* aqueous cleavage of the Ge-Ge bond of GeH2(GeH3)-GeH3 (a cluster model of germanium) by F⁻ with NH4⁺, 3 further explicit waters, etchant at 1 mol/L, its parts already together, direct path with no adduct: PBE0-D3(BJ)/SMD//B3LYP-D4 (remark: this method missed its lab check; the change with temperature is unreliable; ωB97M-V's barriers for Ge and SiGe are far above those from measured etch rates) log10 of the Eyring rate per bond in s⁻¹ (80 °C, 1 mol/L of preassociated etchant) -11.9
* wurtzite Al0.75Sc0.25N doped with 8.33% Y on the cation sites, (0001) film at -2% biaxial strain, one quasi-random Al32Sc12Y4N48 cell, lowest unconstrained path found for polarization reversal in 48 formula units: HSE06 on r²SCAN+rVV10 geometries calculated band gap (at the transition state) 4.21 eV
* TaN (P-6m2), interstitial B, B takes a site of N and pushes that atom out, under 1 bar each of B2H6 and H2, if no compound forms: r2SCAN (remark: not checked against measurements) log10 of the solubility in B atoms per host atom (100 °C) -68.6, log10 of the solubility in B atoms per host atom (400 °C) -35.6, log10 of the solubility in B atoms per host atom (800 °C) -20.2
* 2H-Se2W, oxygen substituting for selenium next to a missing tungsten atom, 2H polytype, at the measured lattice, charge 0, Cs symmetry, atom: the defect's O, with 2 W as neighbours: r2SCAN (remark: the ground state's spin is unsure) single-atom (Einstein) wavenumber (stiffest axis, with all other atoms held) 584 cm-1, single-atom (Einstein) wavenumber (middle axis, with all other atoms held) 441 cm-1, single-atom (Einstein) wavenumber (softest axis, with all other atoms held) 305 cm-1
* gaseous Ru(CO)4(NH3)⁻, doublet, in loosely held pieces, anion of: amminetetracarbonylruthenium: ωB97X-D3(BJ) zero-point energy 1.831 eV
* monolayer MoS2 on a polar monolayer of α-In2Se3-type Al2Se3, 2×2 on √3×√3 cells, rotated by 30°, the polar layer strained to fit, the polar layer's dipole away from MoS2, which lies on its sixfold side: optB86b-vdW (remark: not checked against measurements) calculated band gap 1.16 eV
* Ru(0001), with a full layer of H in fcc hollows, C atom (in C9H24NO3Si, which has no bond to the surface; bonded to 3 H and C; one of 3 alike) of reacted (3-aminopropyl)triethoxysilane (turned into C9H24NO3Si (with H from the slab, with no bond to the surface)), coverage 0.63 per nm²: RPBE ΔSCF on r²SCAN+rVV10 geometries (remark: not checked against measurements; other products may be lower; the hole is probably overscreened in this small cell) core-level C 1s binding-energy shift (relative to C bonded to 3 H and C in gaseous APTES, after adding the adsorbate-free surface's work function) 0.05 eV
* gas-phase reaction Sn(NMe2) → Sn + NMe2: a collision-limit estimate on PBE0-D3(BJ) (remark: not checked against measurements; spin-orbit coupling is treated only roughly) log10 of an upper bound on the high-pressure rate constant in s⁻¹ (200 °C) -8.8, log10 of an upper bound on the high-pressure rate constant in s⁻¹ (300 °C) -4.5, log10 of an upper bound on the high-pressure rate constant in s⁻¹ (400 °C) -1.4
* baddeleyite-type HfO2, gold interstitial, net spin 1 μB at charge 0 and 0 μB at charge -1: DD-r²SCAN (remark: one charge is never the lowest (negative U)) mass-weighted displacement ΔQ between the charge states (0/-1) 9.83 amu^½ Å, largest displacement of an atom between the charge states (0/-1) 1.03 Å
* F_i in a-In-Ga-Zn-O (In:Ga:Zn = 2:1:2), charge -1, as a fluoride ion, with F bonded to Ga at 1.95 Å, Zn at 1.95 Å, Zn at 2.25 Å: r2SCAN (remark: a learned potential made the glass) highest harmonic wavenumber of the defect's atoms, with the host held 471 cm-1, Bader charge of that F -0.79 e
* W(NtBu)2(NMe2)2 adsorbed on α-cristobalite SiO2(101) with 2.4 OSiMe3 and 2.4 OH per nm², coverage 0.61 per nm², intact: RPBE-D3//r²SCAN+rVV10 (remark: not checked against measurements; one of several forms of this termination) adsorption energy (negative if bound) -0.86 eV
* CHNH2 adsorbed on the Al-terminated Al3Ti(110) surface: RPBE//rev-vdW-DF2 (remark: the same calculation in rev-vdW-DF2 missed its lab check) formation energy (against CH4(g), NH3(g) and H2(g)) 2.16 eV
* gaseous BCl(CH3)2: ωB97X-D3(BJ) dipole moment 1.70 D
* dissociation of adsorbed CH3NH2 into adsorbed CH3NH and H on the Al/Co-terminated CoAl(110) surface: optB88-vdW//rev-vdW-DF2 (remark: not checked against measurements) reaction energy (each species adsorbed separately) -0.36 eV
* reaction HF* → F* + H* on Si-terminated tetragonal MoSi2(112) precovered with 14.5 F per nm², 1.24 nm² cell: harmonic transition-state theory on rev-vdW-DF2 (remark: this method missed its lab check on clean surfaces' barriers; the surface itself rearranges; the layer has a lower arrangement that the search missed; the layer rearranges into a higher form than its reference, and a lower one may exist; may include a further rebuilding of the surface) log10 of the backward rate constant in s⁻¹ (300 °C, per site at unit coverages) -3.3
* reaction Mo(NH)I2* → Mo(NH)I* + I* on β-Mo2N(001): non-spin-polarized r²SCAN+rVV10//rev-vdW-DF2 (remark: the same calculation in rev-vdW-DF2 missed its lab check; these minima needn't be the lowest) forward barrier from the local minimum just before the transition state 0.064 eV, reverse barrier from the local minimum just after the transition state 0.191 eV
* O-site N in amorphous In-Ga mixed oxide ([In]:[Ga] = 1:2), at an O site originally bonded to Ga at 1.94 Å, Ga at 1.97 Å, In at 2.19 Å: r2SCAN (remark: a learned potential made the glass; not checked against measurements, and a related check on crystals missed; one site in one model) reaction energy of filling the O vacancy (negative if favourable) (from ½N2, charge 0 when empty and -1 when filled, Fermi level at the conduction band minimum) 0.17 eV, reaction energy of filling the O vacancy (negative if favourable) (from ½N2, charge +2 when empty and -1 when filled, Fermi level at the conduction band minimum) 1.38 eV
* amorphous InGaZnO4 of low density (5.24 g/cm³), Zn atom (bonded to 4 O; to 5 O without the defect; 2.61 Å from the defect) at an O vacancy holding one H (charge -1; as H on metal; the missing O was bonded to 2 In and 2 Zn; nearest metals In at 1.5 Å, In at 2.1 Å, Zn at 2.5 Å, Zn at 2.6 Å and Ga at 3.9 Å): LAK on r²SCAN geometries (remark: such values missed their lab check; a learned potential made the glass; metals trap two of the electrons, and in HSE06 such forms are almost never as stable as charge +1) quadrupole coupling C_Q of ⁶⁷Zn 19.5 MHz
* adsorbed N atom (N_ad) on free-standing monolayer 1T-SnS2: HSE06 (remark: the same atoms are lower as another defect; such sites, shapes and spins missed their lab check) distance from the N atom to its nearest neighbour, S (charge -1) 1.56 Å, height of the N atom above the sheet's outer atomic plane (charge -1) 0.41 Å, Bader charge of the N atom (charge -1) -1.42 e
* amorphous multicomponent oxide with In, Ga and Zn cations in a mole ratio of 5:1:6, In atom (with a share of the trapped electrons; neighbours O at 2.15, 2.17 and 2.18 Å; nearest metal Zn at 2.67 Å; 4.34 Å from the defect) at interstitial H (charge -1; as a hydroxyl; nearest metals In at 2.6 Å, In at 2.7 Å, In at 2.7 Å, Zn at 2.8 Å and Ga at 2.9 Å): r2SCAN (remark: a learned potential made the glass; metals trap two of the electrons, and in HSE06 such forms are almost never as stable as charge +1; includes a lasting rearrangement of the glass) gain of s electrons in the atom's sphere (relative to the same atom without the defect) 0.18
* AlCu2Sc (Fm-3m): RPBE lattice constant a 6.276 Å [expt.: a = 6.199 Å]
* wurtzite ZnO with Li on 16.7% of the cation sites and In on 16.7% of the cation sites, stress-free, one quasi-random Zn32Li8In8O48 cell: LDA (remark: not checked against measurements; the gap is narrow, which makes responses unsure) longitudinal sound speed along c at open circuit 5.52 km/s
* hydrogenated amorphous silicon carbonitride (SiCN:H) with 39% H (modelled as Si36N22C28H54), reaction Si-H + HCl → Si-Cl + H2 of one molecule with one Si-H bond, at the bond with the lowest transition state found: rev-vdW-DF2 on r²SCAN+rVV10 geometries (remark: barely checked against measurements; the glass is a bond-switching model; probably about 0.2 eV too low, to judge by coupled cluster on molecules) activation barrier (from the molecule's lowest state beside the bond) 0.15 eV
* gaseous LuCl2, name: lutetium dichloride: ωB97X-D3(BJ) harmonic wavenumber (mode 1 of 3 in ascending order) 55 cm-1, harmonic wavenumber (mode 2 of 3 in ascending order) 346 cm-1, harmonic wavenumber (mode 3 of 3 in ascending order) 357 cm-1
* SiO2 on Si(111), Si atom (bonded to 1 H at 1.71 Å and 4 Si at 2.35 to 2.54 Å; bonded to the added H; 3.6 Å into the Si from the interface) at interstitial H (charge -1; 3.0 Å into the Si from the interface) in a stack: r²SCAN ΔSCF on HSE06 geometries (remark: atoms' shifts narrowly missed their lab check; one small model of the interface; the frozen core made Si's shifts 12% too large in test molecules) core-level Si 2p binding-energy shift (relative to the mean line inside the Si without the defect) -0.40 eV
* amorphous In-Ga-Zn oxide (In:Ga:Zn = 1:2:1), Zn atom (neighbours O at 1.92, 1.92, 2.08 and 2.09 Å; nearest metal In at 3.21 Å; 2.5 Å from the defect) at interstitial H (charge +1; as a hydroxyl; nearest metals Zn at 2.5 Å, Zn at 2.5 Å, Zn at 2.5 Å, Ga at 3.2 Å and Ga at 3.2 Å): LAK on r²SCAN geometries (remark: such values missed their lab check; a learned potential made the glass) quadrupole coupling C_Q of ⁶⁷Zn -28.5 MHz, field-gradient asymmetry η 0.27
* aqueous conversion of [Y(HO2)2(OH)(H2O)3] (distorted dodecahedral, singlet, ligand bound by 2 O and 2 OH, protonated at coordinated O ×2) to [Y(HO2)2(OH)(H2O)4] (dodecahedral, singlet, ligand bound by 2 O and 1 OH, protonated at O and coordinated O), balanced by liquid water; ligand, in any protonation state: peroxide: LC-ωPBE-D3(BJ)/SMD//B3LYP-D4 with no outer waters (remark: not checked against measurements) standard Gibbs energy change at 25 °C 19.4 kJ/mol
* Si-doped rutile TiO2 (1 Si replacing Ti in 8 formula units), (110) film clamped to the lattice of RuO2, space group P1, the ideal rutile cell's axes a ≤ b, single domain at 0 K and fixed strain: PBEsol (remark: the same calculation in r2SCAN+rVV10 missed its lab check; for one orientation of the dopants; seems to include a switch that may be irreversible; the cell is polar, so this may be a frozen ferroelectric's response; r2SCAN+rVV10 missed a lab check of how strain shifts anatase's soft mode; undoped rutile TiO2 comes out much too soft) polarization induced by 1 MV/cm (normal to the film, in the softer sense) 16.58 μC/cm², energy density stored at 1 MV/cm (normal to the film, in the softer sense) 7.25 J/cm³
* 4H-CSi, cobalt interstitial, 4H polytype, charge +1, spin 1, about C3v symmetry, nucleus: Si with 4 C at 1.87 to 1.88 Å, 3.96 Å from the atom with the most spin, mean of 3 alike: r²SCAN on HSE06 geometries (remark: the isotropic part lacks core polarization) isotropic ²⁹Si hyperfine coupling a -18.9 MHz, axial ²⁹Si hyperfine coupling b (A∥ = a + 2b) -2.12 MHz
* AlRu (Pm-3m), under a constant hydrostatic pressure of 4 GPa, in shear on (110) along [001], other stresses relaxed, stress and strain counted from the hydrostatic state: r2SCAN (remark: run without spin, though a magnetic state lies lower at the highest stress) stiffness of the softest long-wavelength acoustic wave (at 14% shear strain) 61.4 GPa, stiffness of the softest long-wavelength acoustic wave (at 17.5% shear strain) 42.6 GPa
* a-TiO2 with an OH site density of 4.1 sites/nm², reaction BuPO3H2* → BuPO3H2 at a full inhibitor layer of butylphosphonic acid (bound by BuPO3H2 + OH* → PC4H10O3* + H2O; 3.4 per nm²), 1.46 nm² cell: HSE06-D3(BJ)//r²SCAN+rVV10 (remark: r2SCAN+rVV10 missed its lab check on layers' densities and losses; from a constrained structure, not a true saddle; one patch of a glass that a learned potential made) activation barrier 0.03 eV
* surface reaction Si(CH3)2(OC(CF3)(CHC(CF3)(O)))(ads) → Si(CH3)(OC(CF3)(CHC(CF3)(O)))(ads) + CH3(ads) on Ir(111): optB88-vdW//rev-vdW-DF2 (remark: not checked against measurements) reaction energy (each species adsorbed separately) -0.33 eV